Computed values

formula & space group & case & method & remark & calculated band gap [eV] & measured \\
\hline
Zr3Co2Au & P4/mmm & - & TM & - & 0.00 & - \\
CdInPSe & R3m & (11-20) surface, 8.4 Å film & PBEsol & - & 1.33 & - \\
LaAg$_{5}$Zn$_{7}$ & No. 5 & (100) face, 9.1 Å film & HSE06 & - & 0.00 & - \\
YNiSn & No. 189 & (10$\bar{1}$0) face, 6.2 Å film & r²SCAN+rVV10 & - & 0.00 & - \\
BeHg$_{3}$S$_{4}$ & No. 121 & (100) face, 14.0 Å film & r²SCAN+D3(BJ) & - & 0.86 & - \\
VPO$_{5}$ & No. 129 & - & LDA & doubtful: it relaxed to a cell whose proportions differ from the given one's by over 8% & 1.37 & - \\
Ca$_{3}$N$_{2}$ & No. 164 & (10$\bar{1}$1) face, 17.8 Å film & WC & - & 0.98 & bulk Ca3N2 (α, anti-bixbyite, Ia-3): band gap 1.55 eV \\
UBi$_{2}$O$_{6}$ & No. 164 & (11$\bar{2}$0) face, 7.7 Å film & HSE06 & - & 3.01 & - \\
Mg2LaPt & Cmcm & (010) surface, 15.5 Å film & HSE06 & - & 0.00 & - \\
WO2F2 & Cc & sheet, 2 layers & HSE06 & - & 3.57 & - \\
D023 ZrAl$_{3}$ & - & (100) face, 6.0 Å film & PBEsol & - & 0.00 & bulk ZrAl3 (tetragonal, I4/mmm): band gap 0 eV (a metal, no gap) \\
(11-20)-oriented SnLaSbO6 surface & P312, #149 & thickness t = 10.7 Å & HSE06 & - & 4.06 & - \\
InMnF3 & Ama2 & - & HSE06 & not the ground state & 2.99 & - \\
Y2IrNi & Amm2 & - & r2SCAN & - & 0.00 & - \\
BaZnGe & - & (11$\bar{2}$0)-oriented film, about 9 Å thick & optB88-vdW & doubtful: so small a gap may close between the k-points & 0.05 & - \\
Li$_{3}$TbBi$_{2}$ & No. 164 & - & HSE06 & - & 0.00 & - \\
Cs2CdPb & Cmcm & - & r2SCAN & - & 0.44 & - \\
Sr3SSe2 & Immm & (010) surface, 6.1 Å film & PBEsol & - & 2.37 & - \\
In$_{4}$NPAs$_{2}$ & No. 25 & - & M06-SX & - & 0.00 & - \\
ScZr2Au6 & C2/m & (010) surface, 23.0 Å film & HSE06 & - & 0.00 & - \\
WRu$_{2}$Ga & No. 123 & - & HSE06 & - & 0.00 & - \\
Hf$_{4}$AuSnN$_{2}$ & No. 187 & (11$\bar{2}$0) face, 8.1 Å film & r2SCAN & - & 0.00 & - \\
Mg$_{5}$TiIr$_{6}$ & - & (001)-oriented film, about 13 Å thick ({110} on the underlying cubic axes) & HSE12s & - & 0.00 & - \\
Cd$_{3}$Zn$_{2}$Se$_{2}$Te$_{3}$ & No. 160 & (11$\bar{2}$0) face, 8.7 Å film & PBEsol & - & 1.43 & - \\
Ta3W2Mo & - & (100) film, about 8 Å thick (on the ordered crystal's own axes), with Ru for the outermost W & r2SCAN & - & 0.00 & - \\
Zn$_{2}$AlNO$_{2}$ & No. 36 & (100) face, 4.7 Å film & HSE06 & - & 3.44 & - \\
Ta$_{2}$RuNiSi$_{2}$ & No. 160 & (11$\bar{2}$0) face, 4.1 Å film & HISS & - & 0.35 & - \\
HfCuGe$_{2}$ & No. 129 & (100) face, 3.8 Å film & HISS+SOC & - & 0.00 & bulk HfCuGe2 (P4/nmm): band gap 0 eV (a metal, no gap) \\
SrMg2F6 & P-31m & (10-11) surface, 13.6 Å film & HSE06 & - & 8.32 & - \\
SnGe$_{4}$S$_{2}$Se$_{3}$ & No. 160 & (11$\bar{2}$0) face, 5.9 Å film & HISS & doubtful: the cells may differ in a second way, such as a distortion that only some of them made, so their differences needn't come from the stated change & 0.91 & - \\
Zr$_{4}$NiS$_{8}$ & No. 12 & - & HSE06 & - & 0.00 & - \\
La6Ag5Al & - & (010) film, about 8 Å thick ({110} on the underlying cubic axes), with Mg for the outermost Ag & HSE06 & - & 0.00 & - \\